First-principles data

r²SCAN+U predicts that Y7Mn8SiTe8O48 (P1, no. 1) has a formation enthalpy of -2.20 eV per atom.
r2SCAN meta-GGA predicts that Ti3Ge2 (P4/mbm) (no spin) has a formation enthalpy of -0.70 eV per atom.
r2SCAN meta-GGA predicts that anti-CdI2-type dititanium oxide has a maximum zone-center phonon frequency without the nonanalytic correction of 498 cm-1.
r²SCAN+rVV10 gives Bi8Se9 (R-3m, no. 166) a formation enthalpy of -0.38 eV per atom. As measured, it has a formation enthalpy of -500 kJ/mol (powder, 298 K, EMF of concentration cells).
r2SCAN meta-GGA gives Cs2Sn2O3 (I213) a mean atomic volume of 26.2 Å^3/atom. In experiments on Cs2Sn2O3 (Pnma), the volume is 26.63 Å³/atom (diffraction).
r2SCAN meta-GGA gives the (01-15) facet of Tb4CuS3 (R-3m, no. 166) a workfunction of 2.72 eV.
r²SCAN+rVV10 gives HfZr2N (Cmc2_1, no. 36) a theoretical Eg of 0.00 eV.
r2SCAN meta-GGA predicts that rubidium tungstate (C2/m, no. 12) has a self-trapped electron level depth of 2.32 eV and an electron self-trapping energy of 0.80 eV.
a hydrogen-like model (on r²SCAN's band mass) predicts that an Al interstitial (Al_i) in orthorhombic tin tungstate (remark: a hydrogen-like estimate) has an EC − ED of 0.02 eV.
r2SCAN meta-GGA gives cesium tetraperoxotantalate (I-42m, no. 121) a magnetic moment of 0.00 Bohr magnetons per atom.
HSE06 hybrid DFT predicts that Sr2CuO2Br (R-3m, no. 166) has a theoretical minimum direct band gap of 4.23 eV and a theoretical E_gap with SO coupling of 4.15 eV.
r²SCAN+rVV10 gives NaLi6Sn2 (Pnnm, no. 58) an elongation of the equilibrium morphology of 1.02, a flatness of the equilibrium crystal shape of 1.041, a Wulff area ratio A_{hkl}/A_total for the dominant form of 33 %, a mean specific surface energy of the Wulff polyhedron of 0.61 J/m2, a ΔEf (5 nm particle) of -0.293 eV per atom and a sphericity of the equilibrium crystal shape of 0.91.
DFT-LDA predicts that Ti5Rh6Al (Immm) has a calculated density of 8.83 g/cm3, an energy above the lowest-energy combination of other phases of 6 meV atom⁻¹ and a DOS(EF) of 0.88 per eV per atom.
r²SCAN+rVV10 predicts that α-titanium (nonmagnetic calculation) has a calculated density of 4.63 g/cm3, a cohesive energy per atom of 4.90 eV per atom and a DOS(EF) of 0.803 per eV per atom. Measurements on Ti (α (hcp), P63/mmc) find a cohesive energy of 4.85 eV per atom. Measurements on Ti (α, hexagonal, P63/mmc) find a density of 4.5 g/cm³.
r2SCAN meta-GGA gives the (001) surface of BiTaO4 (P-1) a surface energy per unit area of 0.75 J/m2.
r²SCAN+rVV10 gives SrPbSe2 (P4/mmm, no. 123) a theoretical minimum direct band gap of 1.10 eV.
HSE06 hybrid DFT gives AgCuZrTe3 (C2/m, no. 12) a theoretical minimum direct band gap of 0.82 eV and a theoretical E_gap with SO coupling of 0.53 eV.
r2SCAN meta-GGA predicts that the (40-1) surface of Sr4Nb5O15 (C2/m) has a surface energy per unit area of 1.19 J/m2.
r2SCAN meta-GGA predicts that EuRh2B2N (I4/mmm, no. 139) has a K0 of 199 GPa.
r2SCAN meta-GGA predicts that the (111) facet of Co3Pt5 (Cmmm, no. 65) has a workfunction of 4.96 eV.
r2SCAN meta-GGA gives LaNi4Rh (Cmmm, no. 65) a theoretical Eg of 0.00 eV.
r2SCAN meta-GGA predicts that BeGa2S4 (I-42m) has a rigidity modulus of 40 GPa and a Young's modulus of 99 GPa.
r²SCAN+rVV10 predicts that Zr5Sb4 (P63/mcm) has a calculated density of 7.90 g/cm3, a cohesive energy per atom of 5.37 eV per atom and a DOS(EF) of 0.689 per eV per atom.
HSE06 hybrid DFT gives Ag16Ga8B8TeSe31 (P1) a mean atomic volume of 22.2 Å^3/atom.